Computed values

orthorhombic SrTi$_3$O$_4$ (Immm, no. 71) | r2SCAN+U | volume 13.5 Å^3/atom
triclinic SrAg$_2$As$_2$O$_7$ (P1, no. 1) | DFT (r2SCAN) | volume 14.9 Å^3/atom
tetragonal copper(II) chloride (I$\bar{4}$2d, no. 122) | r2SCAN+U | volume 24.7 Å^3/atom [experimental value: CuCl2 (C2/m): volume = 21.92 Å³/atom (diffraction)]
trigonal Ti$_2$Ni$_4$P$_3$ (P$\bar{3}$m1, no. 164) | r2SCAN+rVV10 | formation energy per atom -0.81 eV per atom
orthorhombic SrCu$_2$O$_3$ (Cmmm, no. 65) | r2SCAN+U | resultant moment per magnetic site with spin orientations relaxed 0.00 Bohr magnetons
trigonal Fe$_2$Co$_3$Si (P$\bar{3}$m1, no. 164), double counting: fixed, bands: r2scan, kelvin: 600 | r2SCAN+DMFT at 600 K with a fixed double counting | magnetic-ion PDOS normalized to the total DOS at the poorer DMFT gap edge (0 when the gap is absent or determined by a wide band) 0.00 % | DMFT average long-lived local moment per Fe atom 2.48 Bohr magnetons
triclinic Sc$_2$ZrO$_5$ (P$\bar{1}$, no. 2), spin polarization neglected | DFT (r2SCAN) | volume 11.7 Å^3/atom
wurtzite magnesium selenide | DFT (r2SCAN) | volume 26.3 Å^3/atom
tetragonal Ni$_4$Pd$_3$Cu (P4mm, no. 99) | DFT (r2SCAN) | bulk modulus K 190 GPa
rhombohedral AgScO$_2$ (R$\bar{3}$m, no. 166) | DFT (r2SCAN) | formation energy per atom -2.38 eV per atom
triclinic BaAlO$_4$ (P1, no. 1) | DFT (r2SCAN) | crystallographic density D$_x$ 4.01 g/cm3 | decomposition energy ΔE$_d$ (compound minus competing phases) 57 meV atom⁻¹ | cohesion energy 5.24 eV per atom
tetragonal YScSi (I4/mmm, no. 139) | revTPSS | volume 22.5 Å^3/atom
rhombohedral TlH$_3$Br$_4$ (10$\bar{1}$0) (R$\bar{3}$c, no. 167) | r2SCAN+rVV10 | ionization energy 6.46 eV
rhombohedral Mo$_3$S$_4$ (R$\bar{3}$, no. 148) | DFT (r2SCAN) | modulus of elasticity in shear 28 GPa | Young's modulus of elasticity 75 GPa
trigonal Ca$_2$SnI$_3$ (P3m1, no. 156) | r2SCAN+rVV10 | net magnetization 0.00 μB per atom
tetragonal Mn$_2$TiO$_6$ (P4$_2$/mnm, no. 136) | hybrid DFT (HSE06) | formation energy per atom -2.13 eV per atom
monoclinic Ba$_3$V$_4$Ag$_3$ (C2/m, no. 12), spin polarization neglected | DFT (r2SCAN) | volume 27.0 Å^3/atom
orthorhombic zirconium titanate (Cmcm, no. 63) | DFT (r2SCAN) | modulus of elasticity in shear 36 GPa | Young's modulus of elasticity 92 GPa [experimental value: ZrTiO4 (alloy, Pbcn): Young's modulus = 161 GPa (impulse excitation on ceramics of several porosities)]
triclinic KCu$_2$Cl$_4$F (P$\bar{1}$, no. 2) | DFT (r2SCAN) | crystallographic density D$_x$ 2.87 g/cm3 | decomposition energy ΔE$_d$ (compound minus competing phases) 13 meV atom⁻¹ | cohesion energy 3.18 eV per atom
monoclinic LaSnTaO$_6$ (P2$_1$/c, no. 14) | r2SCAN+rVV10 | crystallographic density D$_x$ 7.50 g/cm3 | decomposition energy ΔE$_d$ (compound minus competing phases) 9 meV atom⁻¹ | cohesion energy 6.70 eV per atom
GeSi (R-3m) | r2SCAN+rVV10 | crystallographic density D$_x$ 3.95 g/cm3 | decomposition energy ΔE$_d$ (compound minus competing phases) 9 meV atom⁻¹ | cohesion energy 4.43 eV per atom
triclinic Cs$_2$Pb$_5$B$_4$Se$_{12}$ (P1, no. 1) | r2SCAN+rVV10 | net magnetization 0.00 μB per atom
trigonal FeGaN$_2$ (P3m1, no. 156) | r2SCAN, by a search for non-collinear orders | net magnetisation with non-collinear spins allowed 0.00 μB per formula unit
hexagonal Ti$_2$VGa (P$\bar{6}$m2, no. 187) | DFT (r2SCAN) | crystallographic density D$_x$ 5.71 g/cm3 | decomposition energy ΔE$_d$ (compound minus competing phases) 70 meV atom⁻¹ | cohesion energy 4.50 eV per atom | N(E$_F$) 0.52 per eV per atom